First-principles data

Pd₃Au (I4/mmm), pressurized to 4 GPa by r2SCAN+SOC -> V/N 15.2 Å^3/atom
ScInSSe (R3m) by PBEsol -> unit-cell edge length a 3.748 Å, unit cell dimension c 22.59 Å, ρ 4.907 g/cm^3, mean nearest-neighbor separation 2.729 Å
Sr₂Cd₂SiGe (P4mm), fixed Sr₂Mg₂SiGe cell by rSCAN -> near-Fermi-level density of states (DOS, window half-width ≈ 0.2 eV) 0.191 states/eV per atom
B₃N₂As (I-4m2), +2.25% strain along the [110] axis, no transverse cell relaxation by r2SCAN -> E(ε) − E(0) 6.252 meV/atom, uniaxial stress (+ tensile, − compressive) 11.22 GPa
TiRu (Pnma) by r2SCAN -> formation energy per atom -0.48 eV/atom [measured: TiRu (Pm-3m): formation enthalpy -154 kJ/mol (calorimetry)]
Ge₃Si₂ (Imm2) by HISS -> theoretical VBM–CBM gap 1.14 eV [measured: Si0.4Ge0.6 (alloy, amorphous): optical gap 1.41 eV (film, hydrogenated alloy)]
TiSiC₂ (R3m), uniaxial strain ε = -1% along [0001] by rSCAN -> theoretical VBM–CBM gap 1.57 eV
Nb₄CN₃ (P-3m1) by r2SCAN+SOC -> V/N 10.8 Å^3/atom
HfHgSe₂ (R-3m) by PET-OMAD-S (machine-learned potential) -> V/N 28.4 Å^3/atom
ScTa₅ (Cmmm) by PET-MAD-S 1.6 (machine-learned potential) (remark: without LO-TO splitting) -> highest Γ-point phonon frequency 216 cm^-1
Au₄AgSn₃ (Pmm2), uniaxial strain ε = +2% along [001] by r2SCAN -> unit-cell edge length a 4.254 Å, length of lattice vector b 5.641 Å, unit cell dimension c 7.422 Å, ρ 11.67 g/cm^3, mean nearest-neighbor separation 2.808 Å, shortest Ag nearest-neighbour distance 2.831 Å
MgIn2GeN4 (I-42m) by TASK -> hole effective mass mh* harmonically averaged over directions 0.420 m₀